Computed values

UMo2Ir9 (R-3m) by DFT-r2SCAN → formation energy -0.4 eV per atom
ordered Ga0.25Al0.75As (P-4m2) by HSE06 with spin-orbit coupling → excess of the least direct gap over the band gap by HSE06 with spin-orbit coupling 0.01 eV, narrowing of HSE06's band gap by spin-orbit coupling 0.11 eV
K3TaTe4 (I-43m) by DFT-HSE06 → theoretical least direct gap 1.86 eV
kotulskite (PdTe) (P6_3/mmc) by the RPA on formation and cohesion (on PBEsol's orbitals) → formation energy by the RPA -0.35 eV per atom, cohesive energy by the RPA 3.19 eV per atom [measured: formation enthalpy = -9 kcal/mol (298 K), cohesive energy = 626 kJ/mol (heats of formation)]
SrLaCr2O6 (P1) by r2SCAN+U → density 6.20 g/cm³, energy above competing phases 8 meV/atom
Ba5Ca (P6_3/mmc) by DFT-r2SCAN → largest atomic moment 0.13 μB, magnetisation 0.01 T, size of the spin polarisation at Fermi level 32 %
RbRuO2 (I-42d) by DFT-r2SCAN → density 5.42 g/cm³, energy above competing phases 303 meV/atom, cohesive energy 4.20 eV/atom, states at Fermi level 0.29 per eV per atom
RuMoBr6 (Pmm2) by DFT-HSE06 → band gap by HSE06 1.22 eV
La2Rh3Ir2B4 (Fmmm) by DFT-r2SCAN → density 10.65 g/cm³, energy above competing phases -6 meV/atom, cohesive energy 6.54 eV/atom, states at Fermi level 0.34 per eV per atom
LiBO2 (Aem2) by DFT-r2SCAN → formation energy -2.5 eV per atom [measured: LiBO2 (P21/c): formation enthalpy = -1019.2 kJ/mol (298.15 K)]
NaTl2ScF6 (P4/mmm) by DFT-r2SCAN → formation energy -3.1 eV per atom
CaZr(BO3)2 (R-3) by DFT-PBE → volume 12 Å³ per atom
Pd2PtAu (R-3m) by DFT-r2SCAN → bulk modulus 193 GPa
LaVN2 (P4/nmm) by DFT-PBE → formation energy -1.1 eV per atom
Cs2FeCl4 (Pnma) by r2SCAN+rVV10 → shear modulus 8 GPa, Young's modulus 20 GPa
RbAlMo2O8 (P-3m1) by DFT-r2SCAN → density 3.58 g/cm³, energy above competing phases -19 meV/atom, cohesive energy 5.64 eV/atom
SrZrO3 (Imma) by r2SCAN+U → formation energy -3.7 eV per atom [measured: SrZrO3 (Pnma): formation enthalpy = -1767.3 kJ/mol, or -3.6634 eV/atom (298 K)]
Li11Ni2N5 (Cm) by DFT-r2SCAN → net magnetic moment 0.0 μB per atom
NbFeGa (Cmcm) by DFT-r2SCAN (remark: the magnetic order is undecided) → largest atomic moment 2.48 μB, magnetisation 0.00 T, size of the spin polarisation at Fermi level 0.0 %, lead of parallel spins over the best other order -2 meV per magnetic atom
AgPdO3 (Cmmm) by DFT-r2SCAN (remark: the magnetic order is undecided) → largest atomic moment 0.20 μB, magnetisation 0.06 T, size of the spin polarisation at Fermi level 18 %, lead of parallel spins over the best other order 1 meV per magnetic atom
LiOsWO6 (P2_1/c) by r2SCAN+rVV10 → density 8.51 g/cm³, energy above competing phases 51 meV/atom, cohesive energy 5.82 eV/atom
La3TaAs5 (P63/m), no spin by DFT-r2SCAN → density 7.59 g/cm³, cohesive energy 5.13 eV/atom, states at Fermi level 0.20 per eV per atom
cubic Zr2C (Fd-3m) by rev-vdW-DF2 → volume 17 Å³ per atom
hexagonal CoO by r2SCAN+U+rVV10 → density 5.26 g/cm³ [measured: CoO (cubic, Fm-3m): density = 6.45 g/cm³ (298 K)]
Hf5RhGe3 (P6_3/mcm) by DFT-r2SCAN → volume 18 Å³ per atom
Nb3Ni3Si2B (P-62m) by DFT-PBE → density 7.46 g/cm³, energy above competing phases 169 meV/atom, cohesive energy 6.15 eV/atom, states at Fermi level 1.08 per eV per atom
Ni3AlC (Pm-3m) by DFT-r2SCAN → centre of the filled Ni d states -2.51 eV
Rb2Mn4AuAs3 (P4/mmm) by r2SCAN+rVV10 → largest atomic moment 3.93 μB, magnetisation 0.00 T
IrTeI (P3m1) by r2SCAN+rVV10 → density 8.86 g/cm³, energy above competing phases 58 meV/atom, cohesive energy 4.05 eV/atom
alpha-Ga2O3 (R-3c) by DFT-HSE06 → bulk modulus in HSE06 236 GPa, shear modulus in HSE06 103 GPa, Young's modulus in HSE06 270 GPa [measured: bulk modulus = 220 GPa (powder, synchrotron X-ray diffraction in a diamond-anvil cell); Ga2O3 (C2/m): shear modulus = 79.9 GPa (single crystal, resonant ultrasound spectroscopy); Ga2O3 (R-3c): Young's modulus = 283.4 GPa (film, (0001) face, nanoindentation)]
CmFe2AsN (Cmcm) by DFT-r2SCAN → formation energy -0.7 eV per atom
CsTiCl4 (Cmcm) by r2SCAN+U+rVV10 → volume 31 Å³ per atom